- WS$_2$ (space group #187), +0.75% biaxial strain in the (0001) plane: HSE06+D3 average volume per atom 18.7 Å3/atom [experimental value: unstrained WS2 (R3m): volume = 17.74 Å³/atom (diffraction)]
- Cs2CoSeSF (space group Cm), +2% uniaxial strain along [11-20], other dimensions held: r2SCAN+rVV10 (remark: doubtful) electron effective mass m* 0.91 m0
- Cs2PtIClBr2 (space group Pm): PBEsol G$_{VRH}$ 5.74 GPa, Young's modulus (Voigt–Reuss–Hill average) 14.32 GPa, Voigt-Reuss-Hill Poisson ratio ν$_{VRH}$ 0.247, v$_L$ (polycrystal) 1.935 km s⁻¹, isotropic aggregate V$_S$ 1.121 km s⁻¹
- SrNiPdSn (space group #187): SevenNet-0 (machine-learned potential) C$_{44}$ 17.15 GPa, Voigt-Reuss-Hill Poisson ratio ν$_{VRH}$ 0.282, v$_L$ (polycrystal) 3.464 km s⁻¹, isotropic aggregate V$_S$ 1.910 km s⁻¹, Debye temperature Θ$_D$ from the average sound velocity 223.7 K
- Cr$_3$Hf$_2$Ta$_3$C$_8$ (space group #10): HSE12s calculated band gap 0.00 eV
- Cu$_4$CoSi$_2$S$_7$ (space group #5): mBJ (remark: not the ground state) net magnetic moment μ 0.21 μB/atom
- Au5Zn3 (space group P4/mmm): r2SCAN unit-cell parameter a 3.238 Å, c-axis lattice parameter 12.30 Å, calculated density 15.21 g/cm³, mean nearest-neighbour distance 2.695 Å, shortest Au–neighbor distance in the first coordination shell 2.676 Å, distance from gold to the furthest atom in its first coordination sphere 3.241 Å
- C$_{16}$F$_8$I$_2$ (space group #14): r2SCAN+D3(BJ) average volume per atom 15.0 Å3/atom [experimental value: volume = 15.33 Å³/atom (123 K, diffraction)]
- Sc$_3$RuIr$_2$Al$_3$ (space group #189), on the lattice of Sc3RuIr2Ga3: vdW-DF-cx (remark: doubtful) electronic density of states near the Fermi level (within about 0.2 eV) 0.773 states/eV per atom
- AlB$_4$N$_2$P$_3$ (space group #160): GFN1-xTB (tight binding) average volume per atom 10.6 Å3/atom
- Cr$_2$Cu$_3$Ge (space group #194): r2SCAN (remark: not the ground state) electronic density of states near the Fermi level (within about 0.4 eV) 0.489 states/eV per atom, spin polarization around the Fermi energy 25.66 %, maximum local spin moment 3.869 Bohr magnetons
- UPt$_4$Cd (space group #216): PBEsol (remark: not the ground state) net magnetic moment μ 0.24 μB/atom
- Ir$_7$In (space group #225): HSE06 formation enthalpy -0.01 eV/atom
- Hg$_4$Se$_3$Te (space group #160), -1% biaxial strain in the (0001) plane: PBEsol elastic strain energy 1.535 meV/atom, average of the two in-plane principal stresses (tension taken as positive) -0.793 GPa
- VW$_3$Se$_6$Te$_2$ (space group #187): rev-vdW-DF2 formation enthalpy -0.46 eV/atom
- Ba$_2$InO$_3$Br (space group #129): HSE06 calculated E$_g$^dir 3.777 eV, hole effective mass (harmonic mean over directions) 0.821 m0
- SnS (space group P21/m), +2% biaxial strain in the (001) plane, other dimensions held: rev-vdW-DF2 hole effective mass (harmonic mean over directions) 0.173 m0, elastic strain energy 5.507 meV/atom, average of the two in-plane principal stresses (tension taken as positive) 1.777 GPa [experimental value: unstrained SnS (orthorhombic, Pnma): hole mass = 0.95 m_e (density-of-states)]
- MnAgIn2Te4 (space group I-42m), +3% biaxial strain in the (001) plane, other dimensions held: PBEsol+DMFT largest long-lived d-shell local moment in the paramagnetic state 4.086 Bohr magnetons, maximum equal-time d-shell moment 4.147 Bohr magnetons
- tetragonal HfO$_2$: GLLB-SC calculated band gap 7.86 eV [experimental value: HfO2 (monoclinic, P21/c): band gap = 5.7 eV]
- VGaF3 (space group Pm-3m), +2% biaxial strain in the (001) plane: r2SCAN0 (remark: doubtful) calculated band gap 2.96 eV
- Ag2AlH5 (space group P4/mmm): SevenNet-l3i5 (machine-learned potential) lowest optical phonon frequency at Γ (imaginary shown as negative) -814.3 cm⁻¹
- FrKMnF$_5$ (space group #47), +3.6% shear strain between [001] and [100]: r2SCAN calculated band gap 1.67 eV
- SrAuSn$_2$Ge (space group #107): LDA (remark: doubtful: it includes the strain energy of another functional's geometry) formation enthalpy -0.48 eV/atom
- TiSeS$_4$ (space group #10), -2.4% biaxial strain in the (100) plane: r2SCAN0 calculated band gap 1.70 eV